We ran optB86b-vdW on InGaSe2 [P-6m2] and found that its mean atomic volume is 27.3 Å3/atom.
When body-centered cubic La (at a pressure of 1 GPa) is calculated with LDA, the electronic density of states near the Fermi level (within about 0.2 eV) is 2.691 states/eV per atom and the average electron speed at the Fermi level is 3.343 10⁵ m/s.
In experiments on unstrained SiC (P63mc), the volume is 10.34 Å³/atom (diffraction). We ran CHGNet 0.3.0 (machine-learned potential) on wurtzite SiC ((0001) plane strained biaxially by +1.5%) and found that its mean atomic volume is 10.7 Å3/atom.
When Co2PtNiSi4 [Pm] (+1.2% uniaxial strain along [010]) is calculated with PBEsol, the electronic density of states near the Fermi level (within about 0.2 eV) is 0.226 states/eV per atom, the strain-induced change in total energy is 0.454 meV/atom and the uniaxial stress (+ tensile, − compressive) is 1.513 GPa.
We ran vdW-DF on Li2 Mn3 O8 Sb1 [C2/m, No. 12] and found that its magnetic moment per atom is 0.28 μB per atom.
When Al3 Ni1 Ru4 Ti2 [P4mm, No. 99] is calculated with PET-OMat-S (machine-learned potential), the mean atomic volume is 13.8 Å3/atom.
We ran GFN1-xTB (tight binding) on Nb1 S7 Se1 W3 [Pm, No. 6] (+2% [100] uniaxial strain, lateral dimensions fixed) and found that its electronic density of states near the Fermi level (within about 0.4 eV) is 0.330 states/eV per atom, its strain-induced change in total energy is 3.663 meV/atom and its uniaxial stress (+ tensile, − compressive) is 3.188 GPa.
We ran PBEsol on Nb2 O9 Pb3 Sn1 [Pm, No. 6] and found that its mean atomic volume is 15.1 Å3/atom.
When SrO (Fm-3m) at ambient pressure is measured, the highest zone-centre phonon is 224.2 cm⁻¹ (TO mode). When rocksalt SrO (at a pressure of 5 GPa) is calculated with SevenNet-0+D3(BJ) (machine-learned potential) (remark: without LO-TO splitting), the ω_max(Γ) is 239 1/cm.
When Cd1 Se1 Te1 Zn1 [R3m, No. 160] (uniaxial strain ε = +1% along [1-100]) is calculated with Stillinger-Weber (force field), the mean atomic volume is 28.2 Å3/atom.
We ran PBE+U on Cs2MnHgF6 [I4/mmm] and found that its a is 6.404 Å and its lattice parameter c is 9.039 Å.
We ran PET-MAD-S 1.6 (machine-learned potential) on Ta3 W4 [R3, No. 146] and found that its Hill shear modulus is 83.04 GPa, its VRH-averaged elastic modulus E is 217.9 GPa, its elastic tensor component C11 is 307.4 GPa, its elastic tensor component C12 is 134.8 GPa, its elastic tensor component C13 is 137.4 GPa and its elastic tensor component C33 is 302.3 GPa.
We ran LAK on Co4 Dy1 Fe1 [P-6m2, No. 187] (remark: doubtful) and found that its electronic density of states near the Fermi level (within about 0.2 eV) is 1.359 states/eV per atom.
When SnZnTe2 [P4/mmm] is calculated with PBEsol, the electronic density of states near the Fermi level (within about 0.2 eV) is 0.600 states/eV per atom and the average electron speed at the Fermi level is 7.075 10⁵ m/s.
When unstrained Si3N4 (P63/m) is measured, the volume is 10.39 Å³/atom (150 K, diffraction). When spinel Si3N4 ((001) plane strained biaxially by -2.4%) is calculated with PET-OMat-S+D3(BJ) (machine-learned potential), the mean atomic volume is 8.0 Å3/atom.
When Mn2 S1 Se1 [P3m1, No. 156] is calculated with PBEsol (remark: not the ground state), the density ρ is 3.991 g/cm^3, the average nearest-neighbour interatomic distance is 2.429 Å, the a is 4.028 Å, the lattice parameter c is 6.543 Å and the average nearest-neighbor distance at the 4-coordinate Mn site is 2.464 Å.
We ran PBEsol on an ultrathin sheet of Se1 Sn1 (ε_biax = -2% in plane) and found that its m_e* is 0.10 m₀.
Experiment gives WS2 (P63/mmc) a formation enthalpy of -259.4 kJ/mol (thermochemical tables). When 2H-WS2 [P63/mmc] is calculated with LDA, the ΔE_f is -1.11 eV per atom.
When In2 N5 Sc3 [I4/mmm, No. 139] is calculated with r²SCAN+D3(BJ), the mean atomic volume is 11.8 Å3/atom.
We ran LDA on an ultrathin sheet of Sb2 Te3 (uniaxial strain of -1.6% parallel to the shortest primitive vector) and found that its softest optical mode frequency at q = 0 (negative if unstable) is 50.52 1/cm.
When Mg2 O3 Zn1 [P-3m1, No. 164] is calculated with PBEsol, the m_e* is 0.29 m₀.
We ran LDA on K2 Pb2 Se5 [C2/c, No. 15] and found that its density ρ is 6.017 g/cm^3, its average nearest-neighbour interatomic distance is 2.799 Å, its a is 9.079 Å, its b lattice parameter is 8.179 Å, its lattice parameter c is 13.53 Å and its β angle of the conventional unit cell is 102.8 deg.
We ran PW91 on Fe1 Ir1 Ni2 [Pmm2, No. 25] (at a pressure of 3 GPa) and found that its electronic density of states near the Fermi level (within about 0.2 eV) is 1.273 states/eV per atom, its degree of spin polarisation around E_F is -6.70 % and its largest atomic spin magnetic moment is 2.743 μ_B.
We ran rev-vdW-DF2 on C5 Ge1 Pb6 [P3m1, No. 156] and found that its mean atomic volume is 20.8 Å3/atom.